Simulation summary

With DFT (PBE), we obtain for CeZr$_3$ (Pm$\bar{3}$m) a volume per atom of 24.4 Å^3/atom.
With DFT (PBE), we obtain for hexagonal cesium magnesium chloride (+1% equibiaxial strain in (0001)) a volume per atom of 30.6 Å^3/atom.
With HSE06 hybrid DFT, we obtain for CdSnAs$_2$ (cadmium tin arsenide) (R$\bar{3}$m) a calculated energy band gap of 0.00 eV. In experiments on CdSnAs2 (chalcopyrite, I-42d), the band gap is 0.26 eV (298 K).
With HSE06@PBE, we obtain for Ca$_3$SO$_6$ (P2$_1$/m) (using the Pb$_3$SO$_6$ cell parameters) a calculated energy band gap of 3.97 eV.
With DFT (PBEsol), we obtain for In$_8$P$_7$As (Cm) a hole effective mass m$_h$* harmonically averaged over directions of 0.117 mₑ.
Calculations on wurtzite indium nitride (+0.5% equibiaxial strain in (0001)) with GFN1-xTB (tight binding) (remark: without LO-TO splitting) yield a maximum zone-center phonon frequency (no LO-TO splitting) of 429 1/cm. Experimentally, InN (F-43m) has a highest zone-centre phonon of 457 cm⁻¹ (film, Raman scattering).
Calculations on AlP (aluminum phosphide) (Pa$\bar{3}$) (using the AlAs cell parameters) with DFT (PBEsol) yield an average nearest-neighbor distance of 2.363 Å and a mean distance between the phosphorus site and the 4 closest atoms of 2.477 Å.
With DFT-LDA, we obtain for FeCo$_6$Ni$_5$ (P3m1) (remark: doubtful: it includes the strain energy of another functional's geometry) an E$_{form}$ of 0.05 eV atom⁻¹.
Calculations on Mn$_5$Ga$_3$ (P6$_3$/mcm) with PET-OMat-S (machine-learned potential) yield a Voigt–Reuss–Hill shear modulus of 40.80 GPa, a Young's modulus E in the Hill approximation of 103.7 GPa, a C11 of 160.4 GPa, a C12 of 100.4 GPa, a C13 of 12.05 GPa and a C33 of 136.0 GPa.
With GW (G0W0 from PBE), we obtain for rhombohedral KNbO3 (R3m) (at 4 GPa) a calculated energy band gap of 3.17 eV.
Calculations on a two-dimensional (2D) nanosheet of Ga$_6$TeSe$_3$S$_2$ with DFT (PBEsol) (remark: doubtful) yield a conduction band minimum below the vacuum level of 3.93 eV.
Calculations on Hf$_2$ZrTi$_2$N$_5$ (Imm2) (under biaxial strain of +3% in the (001) plane, other dimensions fixed) with revTPSS yield a DOS near E$_F$ (about ±0.2 eV) of 0.382 states/eV per atom.
Calculations on HfTi$_2$VS$_8$ (P2/m) with DFT (PBEsol) yield a mean distance between the sulfur site and the 3 closest atoms of 2.409 Å.
With WC, we obtain for Zn2GaAl3O8 (R-3m) (on the lattice of Zn2InAl3O8) (remark: doubtful) a hole effective mass m$_h$* harmonically averaged over directions of 0.783 mₑ.
Calculations on MnFe$_2$Si (R$\bar{3}$m) (under biaxial strain of +1.5% in the (11$\bar{2}$0) plane, other dimensions fixed) with MACE-MPA-0 (machine-learned potential) yield an E(ε) − E(0) of 6.683 meV atom⁻¹ and a mean biaxial stress (tension positive) of 6.331 GPa.
Calculations on CuAl$_2$Se$_4$ (Fd$\bar{3}$m) with SevenNet-l3i5 (machine-learned potential) yield a lowest zone-center optical phonon frequency (negative if imaginary) of 76.85 1/cm.